Computed values

At the rVV10 level, rhombohedral Li7BiO6 (R3, no. 146) shows a computed direct gap Eg,dir of 2.288 eV.

At the DFT-r2SCAN level, Pb4GaTaO8 (Cmmm) shows a ρ_calc of 9.970 g/cm3, an average nearest-neighbor distance ⟨dNN⟩ of 2.136 angstrom, a unit cell dimension a of 5.572 angstrom, a unit-cell edge length b of 12.96 angstrom, a lattice constant c of 5.567 angstrom and an average nearest-neighbor distance at the 9-coordinate Pb site of 2.749 angstrom.

According to DFT-HSE06, tetragonal Ca3Ag2Ga (P4/mmm, no. 123) has a DOS within ~0.2 eV of EF of 0.568 states/eV per atom.

According to r2SCAN+rVV10+SOC, monoclinic Ge2H7NS (Cc, no. 9) has an electron effective mass of 0.59 m0.

According to PET-OMAD-S (machine-learned potential), Hf3TaBi2As2 (P3m1) has an elastic constant C44 of 99.80 GPa, a Voigt-Reuss-Hill Poisson ratio ν_VRH of 0.306, an isotropic aggregate VP of 3.823 km s⁻¹, an aggregate shear-wave velocity VS of 2.023 km s⁻¹ and a θD^el of 242.2 K.

At the DFT-r2SCAN level, W2B (I4/mcm) (at 9 GPa) shows a DOS within ~0.2 eV of EF of 0.524 states/eV per atom.

At the r2SCAN+rVV10 level, A15 Cr3Pt (Pm-3n, no. 223) (at p = 10 GPa) shows a DOS within ~0.2 eV of EF of 1.337 states/eV per atom.

At the GFN1-xTB (tight binding) level, monoclinic ScB3N4 (Cm, no. 8) shows a computed direct gap Eg,dir of 0.272 eV.

According to OFR2, Hf2Ta7C6 (P1) (remark: doubtful: it includes the strain energy of another functional's geometry) has an E_form of -0.79 eV atom⁻¹.

At the DFT-PBEsol level, tetragonal Ta2Ir5RuAl4 (I4/mmm, no. 139) shows a lowest ω_opt(Γ) (< 0 if imaginary) of 92.91 cm-1.

According to r2SCAN+D3(BJ), triclinic H3Se2 (P1, no. 1) (remark: doubtful) has a reciprocal of the direction-averaged inverse hole effective mass of 1.989 m0.

At the r2SCAN+D3(BJ) level, β-KrF2 (P42/mnm) (at 4 GPa) shows a lowest ω_opt(Γ) (< 0 if imaginary) of 36.89 cm-1.

According to WC, β-mercuric sulfide (uniaxially strained by -1.2% along [111]) has a computed energy band gap of 0.00 eV. As measured, HgS (F-43m) has an optical gap of 0.54 eV (film, absorption edge from transmission and reflection).

According to OFR2, tetragonal ScNbP2 (P4/mmm, no. 123) has a V/N of 16.9 Å³/atom.

According to vdW-DF2, rhombohedral CdGaAsSe (R3m, no. 160) (remark: without LO-TO splitting) has a highest phonon wavenumber at q = 0 (without LO–TO splitting) of 206 cm-1.

According to SevenNet-0 (machine-learned potential), Na4Ta3NbO12 (Im-3m) has a V/N of 12.7 Å³/atom.

At the PET-OMat-S (machine-learned potential) level, Pt4PdCo7 (P-1) shows a lowest ω_opt(Γ) (< 0 if imaginary) of 72.78 cm-1.

According to DFT-r2SCAN, trigonal BaSr2Ti3O9 (P-3m1, no. 164) (uniaxially strained by +1.6% along [11-20]) has an average transverse strain of -0.355 %.

At the DFT-HSE06 level, minium (lead tetroxide) (uniaxially strained by -2.4% along [110]) shows a computed direct gap Eg,dir of 2.103 eV.

According to PET-MAD-S 1.6+D3(BJ) (machine-learned potential), C4H3BrN2 (P21/c) (at 3 GPa) has a V/N of 10.3 Å³/atom. Measurements on C4H3BrN2 (P21/c) at ambient pressure find a volume of 12.61 Å³/atom (193 K, diffraction).

According to DFT (LDA), triclinic C6H6N2O2Se (P-1, no. 2) has an electron effective mass of 2.24 m0.

According to PET-OMAD-S (machine-learned potential), AuCu3-type LuPd3 has a VRH shear modulus G of 72.46 GPa, a Hill-averaged Young's modulus of 187.8 GPa, an elastic constant C11 of 209.9 GPa, an elastic constant C12 of 124.8 GPa, an elastic constant C44 of 103.5 GPa and a Voigt-Reuss-Hill Poisson ratio ν_VRH of 0.296.

According to DFT-HSE06, rhombohedral Ga7P2N4Sb (R3m, no. 160) has a V/N of 16.1 Å³/atom.

At the DFT-HSE06 level, monoclinic TaW2Ti4Cr2 (C2/m, no. 12) shows a computed energy band gap of 0.00 eV.